We ran GGA-PBEsol on cubic ScAgZnAl (F-43m) (remark: doubtful: the average over energy may be far from the value at the Fermi level itself, and can even change the other way) and found that its near-Fermi-level density of states (DOS, window half-width ≈ 0.2 eV) is 0.302 states/eV per atom.
When Pt6AgSb (Fm-3m) (on the lattice of Pt6CuSb) is calculated with DFT-LDA, the near-Fermi-level density of states (DOS, window half-width ≈ 0.2 eV) is 0.702 states/eV per atom.
When trigonal GaSnSb (P-3m1) is calculated with OFR2, the near-Fermi-level density of states (DOS, window half-width ≈ 0.2 eV) is 0.025 states/eV per atom.
We ran SevenNet-0 (machine-learned potential) on cubic FeGa (Pm-3m) and found that its volume per atom is 12.3 Å^3/atom. In the lab, FeGa (R-3m) shows a volume of 13.33 Å³/atom (diffraction).
We ran BEEF-vdW on NaKZnS2 (P3m1) and found that its minimum optical phonon frequency ω_min at the Γ point (imaginary modes negative) is -122.2 1/cm.
We ran HSE06 hybrid DFT on orthorhombic ordered Sc0.25In0.5Al0.25N (Amm2) (P = 4 GPa) and found that its computed E_gap is 2.44 eV.
We ran r2SCAN meta-GGA on TaNbW8Mo2 (Cm) and found that its calculated density is 16.60 g cm⁻³, its average nearest-neighbour interatomic distance is 2.734 Å, its lattice parameter a is 6.361 Å, its lattice constant b is 9.038 Å, its cell length c is 6.923 Å and its lattice parameter β (conventional cell) is 103.3 °.
When Li5Pt (P-62m) is calculated with TPSS, the E_f is -0.23 eV per atom.
When rhombohedral Ag3AuSe2 (R32) is calculated with HSE06 hybrid DFT, the volume per atom is 22.6 Å^3/atom. As measured, Ag3AuSe2 (I4132) has a volume of 20.62 Å³/atom (diffraction).
We ran HSEsol on monoclinic YSc2Pt6Pd3 (C2/m) and found that its volume per atom is 15.7 Å^3/atom.
When hexagonal AlCo3Ge2 (P6/mmm) (lattice parameters set to SnCo3Ge2 values) is calculated with GGA-PBEsol, the magnetic moment per atom is 0.04 μ_B/atom.
When tetragonal KTaAs2 (I-42d) is calculated with PET-MAD-S 1.6 (machine-learned potential), the E_f is -0.34 eV per atom.
We ran GGA-PBEsol on orthorhombic W2MoSi (Ama2) and found that its bulk modulus B0 is 287 GPa.
When YZnSn2 (P4/nmm) (+0.5% biaxial strain in the (001) plane) is calculated with MACE-MPA-0 (machine-learned potential), the minimum optical phonon frequency ω_min at the Γ point (imaginary modes negative) is 47.22 1/cm.
When Al2In2PAsSb2 (Fmm2) is calculated with GGA-PBEsol, the volume per atom is 27.7 Å^3/atom.
When cubic Laves phase LaRh2 is calculated with HSE06 hybrid DFT (remark: without LO-TO splitting), the highest Γ-point phonon frequency is 237 1/cm.
We ran HSE06 hybrid DFT on trigonal SrZnCdF6 (P312) ((0001) in-plane biaxial strain of +2%) and found that its computed E_gap is 6.42 eV.
We ran GGA-PBEsol on orthorhombic HfTi2Ru3Al6 (Imm2) (remark: doubtful) and found that its harmonic mean of the directional hole effective masses is 0.583 m₀.
When trigonal NiAuPb2 (P-3m1) is calculated with DFT-LDA, the near-Fermi-level density of states (DOS, window half-width ≈ 0.2 eV) is 0.563 states/eV per atom and the mean magnitude of the group velocity on the Fermi surface is 6.851 10⁵ m/s.
When monoclinic TiCr5 (C2/m) ((010) in-plane biaxial strain of -0.8%) is calculated with DFT-LDA, the near-Fermi-level density of states (DOS, window half-width ≈ 0.2 eV) is 0.665 states/eV per atom.
We ran GGA-PBEsol on LiSnAs (R-3m) and found that its polycrystalline shear modulus in the Voigt-Reuss-Hill approximation is 28.41 GPa, its Young's modulus E in the Hill approximation is 70.02 GPa, its C11 is 88.09 GPa, its C12 is 32.70 GPa, its C13 is 24.58 GPa and its C33 is 60.89 GPa.
When hexagonal Zr3NiAuCuAl3 (P-6) is calculated with PET-OMat-S (machine-learned potential) (remark: without LO-TO splitting), the highest Γ-point phonon frequency is 323 1/cm.
When monoclinic Al4TiO8 (C2/m) is calculated with HSE06 hybrid DFT, the computed Eg^dir is 4.194 eV.
When rhombohedral Mg2YNbO6 (R3) (lattice parameters set to Mg2ScNbO6 values) is calculated with r2SCAN+D3(BJ), the average electronic part of the relative permittivity is 4.051, the mean long-wavelength refractive index is 2.013 and the signed birefringence (nε − nω) is -0.049.
When SrLaAg2Ga2 (P-3m1) (+2.4% uniaxial strain along [11-20], other dimensions held) is calculated with HSE06 hybrid DFT (remark: doubtful: it relaxed to a cell whose proportions differ from the given one's by over 8%; without LO-TO splitting), the highest Γ-point phonon frequency is 150 1/cm.
We ran GGA-PBEsol on spinel Mg2GeO4 (remark: without LO-TO splitting) and found that its highest Γ-point phonon frequency is 743 1/cm. In experiments on it, the highest zone-centre phonon is 777 cm⁻¹ (powder, Raman).
When Lu2ScBiO6 (R3) is calculated with GGA-PBEsol, the volume per atom is 13.6 Å^3/atom.
We ran r2SCAN meta-GGA on AgNi2In (P63/mmc) (on the lattice of MgNi2In) (remark: doubtful: the average over energy may be far from the value at the Fermi level itself, and can even change the other way) and found that its near-Fermi-level density of states (DOS, window half-width ≈ 0.2 eV) is 0.617 states/eV per atom.
We ran HSE06 hybrid DFT on orthorhombic NbW (Imma) and found that its near-Fermi-level density of states (DOS, window half-width ≈ 0.4 eV) is 0.621 states/eV per atom.
We ran LMBJ on monoclinic ordered In0.75Ga0.25P0.5Sb0.5 (C2) (+3% equibiaxial strain in (100), other strain components zero) and found that its computed Eg^dir is 0.429 eV.
We ran HSE06 hybrid DFT on orthorhombic BeZn3Se3Te (Pmm2) and found that its computed E_gap is 2.31 eV.
We ran MACE-MPA-0 (machine-learned potential) on monoclinic Hg2Cu3 (C2/m) and found that its bulk modulus B0 is 85 GPa.